MS-PBEl gives tetragonal Ti$_{3}$Mo$_{4}$ [I4/mmm] a near-Fermi-level density of states (DOS, window half-width ≈ 0.2 eV) of 1.026 states/eV per atom.
PBEsol gives FeRh4In5 [P4/mmm] (on the lattice of FeCo4In5) (remark: doubtful) a magnetization M of 0.01 μ_B/atom.
LDA (VWN) predicts that tetragonal Sr$_{2}$Ca$_{2}$AsBiO [I4mm] (-1.5% biaxial strain parallel to (110)) has a calculated minimum direct energy gap of 0.838 eV.
rMS-RPBEl predicts that tetragonal Fe$_{5}$Pb$_{2}$Ge [I4/mmm] (remark: doubtful: it includes the strain energy of another functional's geometry) has an E$_{form}$ of 0.47 eV/atom.
HSE12s predicts that CoPd2PtTe6 [R-3] has a near-Fermi-level density of states (DOS, window half-width ≈ 0.2 eV) of 0.338 states/eV per atom.
HSE06 predicts that B2SbAs [Cm] (Cm order with 50% unlike pairs) has a density of 5.791 g/cc, an average nearest-neighbor distance of 2.115 Å, a length of lattice vector a of 13.14 Å, a b of 3.521 Å, a unit cell dimension c of 8.443 Å and a β (conventional cell) of 106.0 degrees.
r2SCAN predicts that CeN [Fm-3m] (+0.5% biaxial strain in the (111) plane) (remark: doubtful) has a near-Fermi-level density of states (DOS, window half-width ≈ 0.2 eV) of 1.198 states/eV per atom.
PET-MAD-S 1.6 (machine-learned potential) gives Au7Al3 [C2/m] an E$_{form}$ of -0.25 eV/atom.
PET-OMAD-S (machine-learned potential) gives cubic Ta$_{7}$Co [Pm-3] (+1.5% biaxial strain parallel to (001)) a strain energy per atom of 8.710 meV per atom and an average of the two in-plane principal stresses (tension taken as positive) of 5.354 GPa.
r2SCAN predicts that rhombohedral Sc$_{2}$Pd$_{4}$ZnIn [R-3m] (under biaxial strain of +1.5% in the (11-20) plane, other dimensions fixed) has a near-Fermi-level density of states (DOS, window half-width ≈ 0.2 eV) of 0.516 states/eV per atom, a strain energy per atom of 6.500 meV per atom and an average of the two in-plane principal stresses (tension taken as positive) of 4.103 GPa.
EAM (force field) predicts that beta′-TiCu$_{4}$ (under biaxial strain of +4.5% in the (001) plane, other dimensions fixed) has a strain energy per atom of 23.49 meV per atom and an average of the two in-plane principal stresses (tension taken as positive) of 6.262 GPa.
HSE06 gives monoclinic CaTaO$_{2}$ [C2/m] (with the lattice vectors of CaVO$_{2}$) a calculated E$_{gap}$ of 0.00 eV.
r2SCAN predicts that Ca2Cu2ZnO2S2 [I4/mmm] (-3% biaxial strain in the (100) plane) has a volume of 14.0 A^3/atom.
SCAN gives rhombohedral FeNiHf$_{2}$O$_{6}$ [R3] (remark: doubtful: it includes the strain energy of another functional's geometry) an E$_{form}$ of -2.75 eV/atom.
evGW0@PBEsol predicts that CO$_{2}$-I (P = 1.5 GPa) has a calculated E$_{gap}$ of 11.07 eV.
MACE-MPA-0 (machine-learned potential) gives orthorhombic Co$_{7}$Fe [Imm2] a VRH shear modulus G of 73.32 GPa, a Young's modulus (Voigt–Reuss–Hill average) of 193.2 GPa, a Poisson's ratio (Hill) of 0.318, a polycrystalline longitudinal elastic wave velocity v$_{l}$ of 5.585 km/s, a polycrystalline shear wave velocity of 2.886 km/s and a Debye temperature derived from elastic moduli of 431.9 K.
PBEsol gives Pd9Ni2Au [P4/mmm] a volume of 14.1 A^3/atom.
PBEsol gives orthorhombic Nb$_{5}$Ni [Cmmm] (-2% [001] uniaxial strain) a volume of 16.2 A^3/atom. In experiments on unstrained Nb5Ni (Fd-3m), the volume is 16.44 Å³/atom (diffraction).
DD-PBE0 gives monoclinic AgAuGa$_{2}$O$_{4}$ [C2] a calculated E$_{gap}$ of 1.92 eV.
HSE06+D3(BJ) predicts that monoclinic C$_{4}$H$_{8}$N$_{2}$OS [P2$_{1}$/c] has a calculated E$_{gap}$ of 4.15 eV.
MS-PBEl gives cubic Ni$_{4}$CuIn [F-43m] (remark: doubtful: it includes the strain energy of another functional's geometry) an E$_{form}$ of 0.05 eV/atom.
LDA predicts that Ir3CuN [Pm-3m] has an E$_{form}$ of 0.55 eV/atom.
r2SCAN gives WRhCoCu [F-43m] a density of 13.00 g/cc, an average nearest-neighbor distance of 2.570 Å, a length of lattice vector a of 5.935 Å and a mean bond length between the W site and its 8 nearest neighbours of 2.570 Å.
PBEsol predicts that tetragonal CaVNO$_{2}$ [I4/mcm] has an E$_{form}$ of -2.15 eV/atom.
r2SCAN gives orthorhombic HfW$_{2}$VO$_{8}$ [C222] (with the lattice vectors of HfTi$_{2}$VO$_{8}$) a near-Fermi-level density of states (DOS, window half-width ≈ 0.4 eV) of 0.505 states/eV per atom, a spin polarisation in the vicinity of the Fermi level of -0.71 % and a maximum spin magnetic moment on a single atom of 2.251 μ_B.
PBEsol gives cubic Sr$_{2}$RuAlSe$_{6}$ [Fm-3m] a reflectance R at λ = 589 nm of 41.78 %, an index of refraction n for 589 nm light of 1.962, an optical extinction coefficient at a wavelength of 589 nm of 2.170, an index of refraction n for 193 nm light of 1.656 and an optical extinction coefficient at a wavelength of 193 nm of 1.653.
PBEsol0 gives monoclinic Ga$_{3}$Al$_{3}$Sb$_{2}$PAs$_{3}$ [Cm] (-1.5% [100] uniaxial strain) a calculated minimum direct energy gap of 2.409 eV.
PBEsol predicts that YAB (YAl3B4O12) [R32] (at 16 GPa) (remark: doubtful) has a direction-averaged hole mass m$_{h}$ (harmonic mean) of 5.620 mₑ.
MACE-MPA-0 (machine-learned potential) gives orthorhombic MoCo$_{5}$ [Cmmm] (+1.5% biaxial strain parallel to (100)) a strain energy per atom of 4.638 meV per atom and an average of the two in-plane principal stresses (tension taken as positive) of 4.146 GPa.
HSE06 predicts that monoclinic Co$_{2}$Pd$_{2}$Ni$_{3}$ [Cm] (remark: doubtful: the cell isn't fully relaxed) has a volume of 13.0 A^3/atom.
MS1 predicts that tetragonal ZrTi$_{2}$Mo [P4/mmm] has a volume of 18.1 A^3/atom.
PBEsol predicts that monoclinic Li$_{2}$Sc$_{2}$SiS$_{6}$ [Cc] (remark: without LO-TO splitting) has a maximum zone-center phonon frequency (no LO-TO splitting) of 554 cm-1.